alpha-BiI: calculated and measured properties

### Band gap
| source | value | notes |
|---|---|---|
| measured | 0.17 eV | roughly, a direct gap, at 80 K, by angle-resolved photoemission, on a single crystal |
| HSE06+D3 | 1.08 eV | calculated |
| r2SCAN+D3(BJ) | 0.91 eV | calculated |
| r2SCAN+D4 | 0.98 eV | calculated |
| HSE06@PBE | 0.95 eV | calculated |
| LDA (VWN) | 0.48 eV | calculated |
| HSE06 hybrid DFT | 1.17 eV | calculated |
| DFT-LDA | 0.45 eV | calculated |
| rev-vdW-DF2 | 0.53 eV | calculated |
| optB88-vdW | 0.63 eV | calculated |
| PBE+D3(BJ) | 0.53 eV | calculated |
| r2SCAN+rVV10 | 0.91 eV | calculated |

### Volume
| source | value | notes |
|---|---|---|
| measured | 39.31 Å³/atom | diffraction |
| r2SCAN+D3(BJ) | 40.69 Å³/atom | calculated |
| rev-vdW-DF2 | 40.2 Å³/atom | calculated |
| r2SCAN+rVV10 | 40.25 Å³/atom | calculated |
| HSE06+D3 | 37.54 Å³/atom | calculated |
| DFT-LDA | 37.92 Å³/atom | calculated |
| r2SCAN+D4 | 41.31 Å³/atom | calculated |
| PBE+D3(BJ) | 39.1 Å³/atom | calculated |